Simulation summary

r²SCAN gives Hf₅TaFe₆ (space group Cmmm) a calculated E_g^SOC of 0.00 eV.
r²SCAN gives Cr₂IrB₂ (space group Immm) a calculated E_g^SOC of 0.00 eV.
r2SCAN+rVV10 predicts that Hg₃(BF₄)₂ (space group R3̄m) has a calculated E_g^SOC of 0.00 eV.
r2SCAN+rVV10 predicts that AuTeSe₄ (space group C2/m) has a calculated E_g^SOC of 0.00 eV.
r²SCAN gives AcPt₃Zn₂ (space group P6/mmm) a calculated E_g^SOC of 0.00 eV.
r²SCAN predicts that RuAu₂Zn₅ (space group I4/mmm) has a calculated E_g^SOC of 0.00 eV.
r²SCAN predicts that RhIrO₄ (space group I4₁md) has a calculated E_g^SOC of 0.00 eV.
r²SCAN predicts that Sr3Au4In4 (space group Immm) has a calculated E_g^SOC of 0.00 eV.
r²SCAN gives Pd₃Pt₃B₂ (space group Cmcm) a calculated E_g^SOC of 0.00 eV.
HSE predicts that Pd₂InSb (space group P6̄m2) has a calculated E_g^SOC of 0.00 eV.
r²SCAN predicts that Ta₄Nb₄Ru (space group I4/mmm) has a calculated E_g^SOC of 0.00 eV.
r²SCAN gives Pd6AuAl2 (space group C2/m) a calculated E_g^SOC of 0.00 eV.
HSE predicts that Y₆Pt₂Se₃S (space group C2/m) has a calculated E_g^SOC of 0.00 eV.
Experiment gives SnSb (alloy, R-3m) a band gap of 0 eV (metallic, no gap). r2SCAN+rVV10 predicts that rock salt SnSb (space group Fm3̄m) has a calculated E_g^SOC of 0.00 eV.
r²SCAN gives Ca₂IrSi₃ (space group Fmmm) a calculated E_g^SOC of 0.00 eV.
r2SCAN+rVV10 gives KCe2Te4Se2 (space group C2/m) a calculated E_g^SOC of 0.00 eV.
r²SCAN predicts that Ba4AuIn3 (space group P4/mmm) has a calculated E_g^SOC of 0.00 eV.
HSE gives CoPtP (space group P4/nmm) a calculated E_g^SOC of 0.00 eV.
r²SCAN predicts that TaNi₄Zn₅ (space group P4/mmm) has a calculated E_g^SOC of 0.00 eV.
r2SCAN+rVV10 gives FrCoS₂ (space group Immm) a calculated E_g^SOC of 0.00 eV.
r²SCAN predicts that Ni₃PtCu₃ (space group P6₃/m) has a calculated E_g^SOC of 0.00 eV.
r²SCAN gives SrAl₂Sn₂ (space group I4/mmm) a calculated E_g^SOC of 0.00 eV.
HSE predicts that In₄AlS₆ (space group Cc) has a calculated E_g^SOC of 0.00 eV.
r²SCAN gives YBi₂TaO₈ (space group Cmmm) a calculated E_g^SOC of 0.00 eV.
r2SCAN+U predicts that BaV₂SbO₈ (space group P3̄) has a calculated E_g^SOC of 0.00 eV.
HSE gives Bi₃RhO₇ (space group C222₁) a calculated E_g^SOC of 0.00 eV.
HSE predicts that wurtzite InBi has a calculated E_g^SOC of 0.00 eV.
r²SCAN predicts that CoRh₂Ir₉ (space group P4/mmm) has a calculated E_g^SOC of 0.00 eV.
HSE predicts that BaAu₃As₃ (space group Pm3̄n) has a calculated E_g^SOC of 0.00 eV.
r2SCAN+rVV10 gives Ba₈Bi₃AsBr₄ (space group R3̄m) a calculated E_g^SOC of 0.56 eV.
r²SCAN gives Sr₃Zn₄Sn₂ (space group C2/m) a calculated E_g^SOC of 0.00 eV.
r²SCAN predicts that Cs₅Au₂ (space group C2/c) has a calculated E_g^SOC of 0.00 eV.